Q: What does hybrid DFT (HSE06) give for a freestanding sheet of WMoSe₄ (biaxial in-plane strain ε = -2%)?
A: The theoretical band gap E_g is 2.03 eV.

Task: estimate the r²SCAN+rVV10 result for ZrGeSi (F222, #22) (in the TiGeSi lattice).
Answer: theoretical band gap E_g 0.00 eV

Q: What does B3LYP give for rutile TiO₂ (P4₂/mnm, #136)?
A: The theoretical band gap E_g is 3.59 eV.
Experimentally, it has a band gap of 3.0 eV (rutile).

Task: estimate the B3LYP result for MoSSe (P6̄m2, #187) (under 2 GPa).
Answer: theoretical band gap E_g 1.51 eV
In experiments on MoSSe (Janus 1H monolayer, P3m1), the optical gap is 1.75 eV (monolayer, 77 K, photoluminescence).

Q: What does DFT (LDA) give for CdSnO₂ (P4/nmm, #129) (under 1.5 GPa)?
A: The theoretical band gap E_g is 0.92 eV.

Task: estimate the DFT (LDA) result for ScB₅N₆ (R32, #155) (under 1.5 GPa).
Answer: theoretical band gap E_g 2.14 eV

Q: What does DFT (PBE) give for hexagonal close-packed Lu?
A: The theoretical band gap E_g is 0.00 eV.
Experiment gives it a band gap of 0 eV (a metal, no gap).

Q: What does DFT (PBEsol) give for Zn3CSe (P3m1)?
A: The theoretical band gap E_g is 0.00 eV.

Q: What does HSE06@PBE give for BaSnF₄ (R3̄m, #166) (in the SrSnF₄ lattice)?
A: The theoretical band gap E_g is 4.48 eV.

Task: estimate the optB86b-vdW result for Pb3SnS2Te2 (P4/mmm).
Answer: theoretical band gap E_g 0.00 eV

Task: estimate the revPBE result for InY₃Al₂N₆ (P3m1, #156).
Answer: theoretical band gap E_g 1.33 eV

Task: estimate the DFT (PBEsol) result for MnFeCo₂ (I4̄m2, #119) (in the MnFePt₂ lattice).
Answer: theoretical band gap E_g 0.00 eV

Task: estimate the DFT (PBEsol) result for Co₂PdNi₃ (P3m1, #156) (biaxially strained by -4.5% in the (0001) plane).
Answer: theoretical band gap E_g 0.00 eV

Task: estimate the revPBE result for NiCuAl₂ (P4/mmm, #123).
Answer: theoretical band gap E_g 0.00 eV

Q: What does DFT (r2SCAN) give for Sn₄ZnSe₅ (I4/mmm, #139) (under 6 GPa)?
A: The theoretical band gap E_g is 0.00 eV.

Q: What does DFT (PBE) give for InAlO₃ (R32, #155)?
A: The theoretical band gap E_g is 2.77 eV.

Q: What does DFT (PBEsol) give for BaSrTi2O6 (Fm-3m)?
A: The theoretical band gap E_g is 1.79 eV.
Experiment gives Ba0.5Sr0.5TiO3 (alloy, Pm-3m) an optical gap of 3.2 eV (film, spin-coated at 8000 rpm on Si(100), annealed 850 C, reflectance Tauc plot).

Q: What does DFT (LDA) give for Cd2HfSnO6 (C2/m)?
A: The theoretical band gap E_g is 1.98 eV.

Task: estimate the DFT (LDA) result for La2Ag2Zr3O10 (I4/mmm).
Answer: theoretical band gap E_g 1.49 eV

Task: estimate the mBJ result for MgCdZnO3 (P21) (+1.5% biaxial strain in the (001) plane).
Answer: theoretical band gap E_g 2.75 eV

Task: estimate the PBE0 result for GaP (P6₃mc, #186) (in the GaAs lattice).
Answer: theoretical band gap E_g 2.08 eV
Measurements on GaP (P63mc) find a band gap of 2.19 eV (nanostructure, film, 10 K, photoluminescence excitation).

Task: estimate the LAK result for RbLiCu₂Te₂ (P3̄m1, #164).
Answer: theoretical band gap E_g 1.17 eV

Task: estimate the RPBE result for corundum-type In2O3 (R-3c).
Answer: theoretical band gap E_g 1.29 eV
Measurements on it find a band gap of 3.0 eV (corundum type, approximate).

Task: estimate the hybrid DFT (HSE06) result for zinc-blende CdS (F-43m).
Answer: theoretical band gap E_g 2.16 eV
In experiments on CdS (F-43m), the band gap is 2.4 eV (zincblende, 300 K, direct).